At the r²SCAN level, Mg4P2O in I4/mmm shows a theoretical lowest direct bandgap of 2.381 eV.
At the HSE06 level, Ag2TeBr4I2 in I4/m shows a ΔE$_f$ of -0.34 eV atom⁻¹.
According to SevenNet-l3i5 (machine-learned potential), stannite Cu2ZnGeS4 in I-42m has a frequency of the highest optical mode at Γ in the computed cell of 332.9 cm^-1.
According to TASK, AsGd$_2$N in #123 has a theoretical VBM–CBM gap of 0.00 eV.
At the HSE06 level, potassium lithium magnesium sulfide (KLiMgS$_2$) in #119 shows a theoretical lowest direct bandgap of 4.477 eV.
At the OFR2 level, InTe in Fm-3m shows an average volume per atom of 29.2 Å3/atom. In experiments on it, the volume is 29.22 Å³/atom (diffraction).
At the PBEsol level, MgPb$_4$S$_3$Se$_2$ in #107 shows a hole effective mass m$_h$* harmonically averaged over directions of 0.237 m0.
At the PBEsol level, the Ru-Cu-Al compound RuCuAl$_2$ in #186 shows an elastic modulus C$_{44}$ of 33.18 GPa, an isotropic Poisson ratio (VRH) of 0.332, a longitudinal wave speed c$_L$ in a polycrystal of 5.898 km s⁻¹, a transverse sound velocity v$_t$ of the polycrystalline aggregate of 2.956 km s⁻¹ and a Debye characteristic temperature from elastic data of 407.4 K.
According to r²SCAN, yttrium scandium tungsten oxide (YSc$_5$WO$_{12}$) in #1 ((001) plane strained biaxially by +2%) (remark: without LO-TO splitting) has a highest-frequency Γ mode without LO–TO splitting of 821 cm^-1.
At the r²SCAN level, FrBe2BO3F2 in R32 (-1% biaxial strain in the (0001) plane) shows an out-of-plane strain normal to (0001) of 1.173 %.
At the r²SCAN+rVV10 level, Mg3Zn3Te5Se in Cm (remark: without LO-TO splitting) shows a highest-frequency Γ mode without LO–TO splitting of 283 cm^-1.
According to r²SCAN, SrLaAg2Sb2 in P-3m1 has an average volume per atom of 27.9 Å3/atom.
According to GAM, Al$_5$As$_2$Sb$_3$ in #44 has a ΔE$_f$ of 0.31 eV atom⁻¹.
At the r²SCAN level, MgYAu2 in P4/mmm shows an average DOS within approximately ±0.4 eV of the Fermi level of 0.462 states/eV per atom.
At the r²SCAN level, lead tin selenide (Pb$_2$SnSe$_3$) in #71 shows a ρ$_{calc}$ of 7.410 g cm⁻³, an average nearest-neighbor distance of 3.042 angstrom, an a-axis length of 4.331 angstrom, a unit-cell edge length b of 6.129 angstrom, a lattice parameter c of 13.00 angstrom and an average nearest-neighbor distance at the 6-coordinate Se site of 3.064 angstrom.
At the HSE06 level, AgSSeY in #35 (remark: doubtful: it includes the strain energy of another functional's geometry) shows a ΔE$_f$ of -1.49 eV atom⁻¹.
At the PET-MAD-S 1.6 (machine-learned potential) level, barium rhodium vanadium oxide (Ba$_2$RhVO$_6$) in #225 shows a lowest ω$_{opt}$(Γ) (< 0 if imaginary) of 132.6 cm^-1, an orientation-averaged phonon thermal conductivity at room temperature of 6.641 W/m-K and an average lattice thermal conductivity of the isotopically pure crystal at room temperature of 6.658 W/m-K.
At the r²SCAN level, zinc blende magnesium selenide (at p = 1 GPa) shows a G$_{Hill}$ of 17.77 GPa, an E$_{VRH}$ of 48.07 GPa, an elastic modulus C$_{11}$ of 67.06 GPa, an elastic modulus C$_{12}$ of 48.01 GPa and an elastic modulus C$_{44}$ of 26.94 GPa.
At the LDA level, cesium strontium cadmium sulfide (Cs$_2$SrCd$_2$S$_4$) in #12 (remark: doubtful: it includes the strain energy of another functional's geometry) shows a ΔE$_f$ of -1.28 eV atom⁻¹.
At the MACE-MPA-0 (machine-learned potential) level, the Ti-Fe compound Ti$_4$Fe in #87 shows an average volume per atom of 15.3 Å3/atom.
According to PBEsol, full-Heusler AuBa$_2$Sb ((001) plane strained biaxially by +3%) has an average volume per atom of 34.9 Å3/atom.
According to optB88-vdW, bismuth gallium fluoride (BiGaF$_6$) in #148 has a theoretical lowest direct bandgap of 4.890 eV.
At the PBEsol level, CSi$_5$ in #44 (at p = 1.5 GPa) shows an a-axis length of 3.516 angstrom, a unit-cell edge length b of 10.77 angstrom, a lattice parameter c of 5.066 angstrom, a ρ$_{calc}$ of 2.640 g cm⁻³, an average nearest-neighbor distance of 2.049 angstrom and a shortest bond length from Si to its first coordination sphere of 1.896 angstrom.
At the evGW@r²SCAN level, titanium tin platinum selenide (TiSnPtSe$_6$) in #8 shows a theoretical VBM–CBM gap of 1.38 eV.